In the lab, unstrained Cu2O (cuprite, Pn-3m) shows a highest zone-centre phonon of 605 cm⁻¹ (single crystal, infrared reflectance with Kramers-Kronig transformation). When cuprite (Cu2O) (+1.5% shear, axes [110] and [001]) is calculated with rigid-ion Morse (force field) (remark: without LO-TO splitting), the highest-frequency Γ mode without LO–TO splitting is 707 1/cm.

We ran DFT-r2SCAN on Mg2ScAg in P4/mmm (remark: doubtful: the cell and its end members may not have kept one structure) and found that its mixing energy relative to MgSc and MgAg in the Pm-3m structure is 28.55 meV/atom.